Computed values

SrPdSb (space group P63/mmc) was studied in r²SCAN+SOC, where its V/N equals 27.4 Å3/atom.
Cu<sub>3</sub>AgPd<sub>2</sub> (space group Fddd) was studied in r2SCAN, where its V/N equals 13.6 Å3/atom.
Within r2SCAN, ZnAuLaSb<sub>2</sub> (space group P3m1) is found to have a V/N of 27.9 Å3/atom.
Sr<sub>2</sub>OTe (space group P4/nmm) (6 GPa) was studied in PBEsol, where its V/N equals 23.9 Å3/atom.
Within vdW-DF2, NiCoCaSiGe (space group P4mm) is found to have a V/N of 17.0 Å3/atom.
Within MACE-MPA-0+D3(BJ) (machine-learned potential), SnGe5Se12 (space group C2) (+2% uniaxial strain along [100]) is found to have a V/N of 28.9 Å3/atom.
Within mBEEF, Al<sub>3</sub>PtIr<sub>2</sub> (space group P4/mmm) is found to have a V/N of 13.4 Å3/atom.
CrVCaB<sub>6</sub> (space group Imm2) ((001) in-plane biaxial strain of +0.8%) was studied in PET-OMAD-S (machine-learned potential), where its V/N equals 9.4 Å3/atom.
Cd<sub>2</sub>Ta<sub>3</sub> (space group I4/mmm) was studied in r2SCAN, where its V/N equals 19.2 Å3/atom.
Within PET-MAD-S 1.6 (machine-learned potential), C<sub>3</sub>H<sub>9</sub>Br<sub>2</sub>IS (space group C2/c) is found to have a V/N of 16.0 Å3/atom. Experimentally, it has a volume of 15.46 Å³/atom (293 K, diffraction).
Within rev-vdW-DF2, TaSeS (space group P-3m1) is found to have a V/N of 20.5 Å3/atom.
Within r2SCAN, Fe<sub>3</sub>Pt<sub>4</sub>Co (space group I4/mmm) (remark: not the ground state; doubtful: the cells may be in different spin or electronic states, so their differences needn't come from the stated change) is found to have a V/N of 13.8 Å3/atom.
Cr<sub>2</sub>YLiO<sub>6</sub> (space group Pmn2<sub>1</sub>) was studied in PBE+U, where its V/N equals 10.4 Å3/atom.
rhombohedral AlF<sub>3</sub> was studied in PBEsol, where its V/N equals 11.2 Å3/atom. Experimentally, it has a volume of 10.92 Å³/atom (diffraction).
Within HSE06+D3(BJ), C<sub>7</sub>H<sub>3</sub>F<sub>2</sub>N (space group P2<sub>1</sub>/m) (3 GPa) is found to have a V/N of 9.8 Å3/atom. Measurements on C7H3F2N (P21/m) at ambient pressure find a volume of 11.80 Å³/atom (172 K, diffraction).
VTiHfN<sub>4</sub> (space group Cmc2<sub>1</sub>) was studied in GFN1-xTB (tight binding) (remark: doubtful: it relaxed to a cell whose proportions differ from the given one's by over 8%), where its V/N equals 8.7 Å3/atom.
Within PET-OMat-S (machine-learned potential), VZrF<sub>6</sub> (space group I4/mmm) is found to have a V/N of 17.7 Å3/atom. In the lab, VZrF6 (Fm-3m) shows a volume of 16.74 Å³/atom (diffraction).
Bi<sub>2</sub>NiSc (space group P4/nmm) was studied in r2SCAN, where its V/N equals 22.3 Å3/atom.
Within r²SCAN+D3(BJ), α-CF<sub>4</sub> (space group C2/c) (2 GPa) is found to have a V/N of 10.9 Å3/atom. Experiment gives CF4 (C2/c) at ambient pressure a volume of 13.28 Å³/atom (diffraction).
Ag<sub>3</sub>Co<sub>4</sub> (space group I4/mmm) was studied in EAM (force field), where its V/N equals 13.8 Å3/atom.
AlCu<sub>2</sub>Sr<sub>2</sub> (space group R-3m) ((0001) in-plane biaxial strain of -1.2%) was studied in r²SCAN+SOC, where its V/N equals 28.6 Å3/atom.
SnCd<sub>2</sub>GeSb<sub>4</sub> (space group Ama2) was studied in r2SCAN, where its V/N equals 33.6 Å3/atom.
In7Te (space group Fm-3m) (+1.6% uniaxial strain along [111]) was studied in PET-OMat-S (machine-learned potential), where its V/N equals 29.1 Å3/atom.
AuSrO<sub>2</sub> (space group C2/m) (uniaxially strained by -1.5% along [010]) was studied in PBEsol, where its V/N equals 15.4 Å3/atom.